First-principles data

At the PBEsol level, triclinic Al<sub>2</sub>GaInS<sub>5</sub>O [P1] shows an a-axis lattice constant of 7.305 Å, a lattice parameter b of 7.757 Å, a unit-cell edge length c of 7.860 Å, a density of 3.674 g/cm³, a mean NN distance of 2.154 Å and a min. In–1NN distance of 2.088 Å.
At the PBEsol level, orthorhombic TiHf<sub>3</sub>N<sub>2</sub> [Amm2] (+1.2% uniaxial strain along [001]) shows an a-axis lattice constant of 3.169 Å, a lattice parameter b of 7.478 Å, a unit-cell edge length c of 7.307 Å, a density of 11.73 g/cm³, a mean NN distance of 2.160 Å and a min. N–1NN distance of 2.100 Å.
At the PBEsol level, triclinic SnGe<sub>2</sub>Te<sub>2</sub>Se [P1] shows an a-axis lattice constant of 7.223 Å, a lattice parameter b of 7.237 Å, a unit-cell edge length c of 7.433 Å, a density of 6.220 g/cm³ and a mean NN distance of 2.743 Å.
According to PBE+D3(BJ), monoclinic MoW<sub>3</sub>Te<sub>8</sub> [Pm] (-3% uniaxial strain along [100]) has an a-axis lattice constant of 6.091 Å, a lattice parameter b of 3.506 Å, a unit-cell edge length c of 13.73 Å, a density of 9.446 g/cm³, a mean NN distance of 2.737 Å and a min. Te–1NN distance of 2.713 Å.
At the PBE level, monoclinic GeSnO<sub>4</sub> [P2<sub>1</sub>/c] (+0.8% biaxial strain in the (001) plane) shows an a-axis lattice constant of 5.583 Å, a lattice parameter b of 4.729 Å, a unit-cell edge length c of 5.538 Å, a density of 6.296 g/cm³, a mean NN distance of 1.935 Å and a min. Sn–1NN distance of 2.055 Å.
At the r2SCAN level, rhombohedral GaInO<sub>3</sub> [R3c] shows an a-axis lattice constant of 5.265 Å, a unit-cell edge length c of 13.82 Å, a density of 6.982 g/cm³, a mean NN distance of 1.980 Å, a min. In–1NN distance of 2.117 Å and a distance from indium to the furthest atom in its first coordination sphere of 2.255 Å.
According to PBEsol, FeCoNi2 [Pmm2] (-2.4% biaxial strain in the (100) plane) has an a-axis lattice constant of 3.572 Å, a lattice parameter b of 3.423 Å, a unit-cell edge length c of 10.15 Å, a density of 9.314 g/cm³, a mean NN distance of 2.399 Å and a min. Ni–1NN distance of 2.392 Å.
At the PBEsol level, trigonal TiSiC<sub>2</sub> [P3m1] shows an a-axis lattice constant of 3.176 Å, a unit-cell edge length c of 15.90 Å, a density of 3.586 g/cm³ and a mean NN distance of 1.932 Å.
At the PBEsol level, orthorhombic AlSc<sub>3</sub>N<sub>4</sub> [Cmmm] shows an a-axis lattice constant of 6.176 Å, a lattice parameter b of 8.804 Å, a unit-cell edge length c of 3.099 Å, a density of 4.294 g/cm³, a mean NN distance of 2.168 Å and a min. Sc–1NN distance of 2.188 Å.
According to r2SCAN, 51R-SiC [R3m] (+1.5% biaxial strain in the (0001) plane) has an a-axis lattice constant of 3.124 Å, a unit-cell edge length c of 128.1 Å, a density of 3.138 g/cm³, a mean NN distance of 1.892 Å, a min. C–1NN distance of 1.890 Å and a distance from carbon to the furthest atom in its first coordination sphere of 1.908 Å. In experiments on unstrained SiC (51R, R3m), a = 3.08, c = 129 Å and the density is 3.218 g/cm³ (300 K).
At the PBE level, orthorhombic TiHfO<sub>4</sub> [Pmn2<sub>1</sub>] (at 5 GPa) shows an a-axis lattice constant of 3.102 Å, a lattice parameter b of 9.404 Å, a unit-cell edge length c of 4.694 Å, a density of 7.041 g/cm³, a mean NN distance of 1.989 Å and a min. Hf–1NN distance of 2.057 Å. In the lab, TiHfO4 (Pbcn) at ambient pressure shows a density of 7.21 g/cm³.
According to PBE, tetragonal PdCr<sub>2</sub>B [I-4] has an a-axis lattice constant of 8.983 Å and a unit-cell edge length c of 4.382 Å.
According to PBE+D3(BJ), tetragonal InAuBa<sub>2</sub>Cl<sub>8</sub> [P4mm] (at 1 GPa) has an a-axis lattice constant of 4.991 Å, a unit-cell edge length c of 13.30 Å, a density of 4.361 g/cm³, a mean NN distance of 2.704 Å, a min. Ba–1NN distance of 2.972 Å and a distance from barium to the furthest atom in its first coordination sphere of 3.549 Å.
At the PBE+U level, hexagonal PdEu<sub>2</sub>Si<sub>3</sub> [P6/mmm] shows an a-axis lattice constant of 8.352 Å and a unit-cell edge length c of 4.461 Å. Experimentally, PdEu2Si3 (P6/mmm) has a = 8.319, c = 4.359 Å (diffraction).
At the PBE+U level, orthorhombic VNiAgO<sub>4</sub> [Pnma] shows an a-axis lattice constant of 9.506 Å, a lattice parameter b of 6.700 Å and a unit-cell edge length c of 5.360 Å.
According to PBE+U, orthorhombic Eu<sub>2</sub>Ho<sub>2</sub>C<sub>5</sub> [Pbam] has an a-axis lattice constant of 6.675 Å, a lattice parameter b of 12.81 Å and a unit-cell edge length c of 3.754 Å.
According to PBEsol, β-Si3N4 [P63/m] (+1% biaxial strain in the (0001) plane) has an a-axis lattice constant of 7.703 Å, a unit-cell edge length c of 2.900 Å, a density of 3.127 g/cm³, a mean NN distance of 1.745 Å, a min. Si–1NN distance of 1.745 Å and a distance from silicon to the furthest atom in its first coordination sphere of 1.753 Å. Measurements on unstrained Si3N4 (β, P63/m) find a = 7.603, c = 2.909 Å and a density of 3190 kg/m³ (theoretical pore-free density).
According to PBE+U, trigonal FeCuCs<sub>2</sub>F<sub>6</sub> [P-3m1] has an a-axis lattice constant of 6.403 Å and a unit-cell edge length c of 5.455 Å.
According to PBEsol, monoclinic ZrO<sub>2</sub> (-0.8% biaxial strain in the (010) plane) has an a-axis lattice constant of 5.087 Å, a lattice parameter b of 5.245 Å, a unit-cell edge length c of 5.253 Å, a density of 5.923 g/cm³, a mean NN distance of 2.081 Å and a min. Zr–1NN distance of 2.050 Å. As measured, ZrO2 (P21/c) has a = 5.151, b = 5.212, c = 5.317 Å (high-resolution neutron powder diffraction, on the paper's own axes). As measured, unstrained ZrO2 (monoclinic, P21/c) has a density of 5.89 g/cm³ (298 K).
According to r2SCAN, orthorhombic SnCu<sub>3</sub>Ni<sub>3</sub>Li [Amm2] (-0.8% biaxial strain in the (100) plane) has an a-axis lattice constant of 4.212 Å, a lattice parameter b of 5.145 Å, a unit-cell edge length c of 8.970 Å, a density of 8.411 g/cm³, a mean NN distance of 2.502 Å and a min. Cu–1NN distance of 2.478 Å.
At the r²SCAN+D3(BJ) level, monoclinic In<sub>4</sub>S<sub>3</sub>Se<sub>3</sub> [P2/m] shows an a-axis lattice constant of 6.707 Å, a lattice parameter b of 3.876 Å, a unit-cell edge length c of 9.346 Å, a density of 5.416 g/cm³, a mean NN distance of 2.614 Å and an angle between the a and c axes of the conventional cell of 91.00 deg.
According to PBE, CuGaSeTe [Cc] (-1% biaxial strain in the (100) plane) has an a-axis lattice constant of 8.338 Å, a lattice parameter b of 8.246 Å, a unit-cell edge length c of 7.085 Å, a density of 5.628 g/cm³, a mean NN distance of 2.480 Å and a min. Cu–1NN distance of 2.431 Å.
At the PBE level, Hf6CoBi2 [P-62m] (-3% biaxial strain in the (0001) plane) shows an a-axis lattice constant of 7.628 Å, a unit-cell edge length c of 3.741 Å, a density of 13.63 g/cm³, a mean NN distance of 2.803 Å, a min. Hf–1NN distance of 2.586 Å and a distance from hafnium to the furthest atom in its first coordination sphere of 3.741 Å. Experimentally, unstrained Hf6CoBi2 (P-62m) has a = 7.778, c = 3.626 Å (polycrystal, powder XRD).
According to r2SCAN, Sn2SeS3 [R-3m] has an a-axis lattice constant of 7.522 Å, a unit-cell edge length c of 18.02 Å, a density of 4.654 g/cm³ and a mean NN distance of 2.603 Å.